First-principles data

With r2SCAN, we obtain for Ba2Sc2O5 (P4/mbm) a volume per atom of 15.7 Å3/atom.
With HSEsol, we obtain for strontium vanadium oxide (Sr5V3O13) (P-6, hexagonal) a volume per atom of 15.1 Å3/atom.
With r2SCAN+U, we obtain for MoO(OH) (Pnma, orthorhombic) a volume per atom of 9.8 Å3/atom.
In experiments on MgMoN2 (P63/mmc), the volume is 9.68 Å³/atom (298 K, diffraction). Calculations on MgMoN2 (P63/mmc) with r2SCANh yield a volume per atom of 9.6 Å3/atom.
Calculations on scandium tin oxide (Sc6Sn2O) (P-3m1, trigonal) with r2SCAN yield a volume per atom of 19.9 Å3/atom.
With r2SCAN, we obtain for BaSr4Zn2TiN6 (P4/nmm, tetragonal) a volume per atom of 18.2 Å3/atom.
When NiTe (P63/mmc) is measured, the volume is 18.15 Å³/atom (diffraction). With PBEsol, we obtain for nickel(II) telluride (P4/nmm, tetragonal) a volume per atom of 19.6 Å3/atom.
With r2SCAN, we obtain for ordered W0.5Mo0.5O3 (R3, rhombohedral) a volume per atom of 13.5 Å3/atom.
With HSE06+D3, we obtain for molybdenum diselenide (P-6m2, hexagonal) a volume per atom of 20.7 Å3/atom.
Calculations on cesium vanadium carbide (CsV4C4) (Cmmm, orthorhombic) with r2SCAN yield a volume per atom of 15.6 Å3/atom.
With r2SCAN+U, we obtain for lithium yttrium tungsten oxide (LiY11W12O48) (Cm, monoclinic) a volume per atom of 12.9 Å3/atom.
Calculations on NdGeTaO6 (P312) with r2SCAN yield a volume per atom of 12.9 Å3/atom.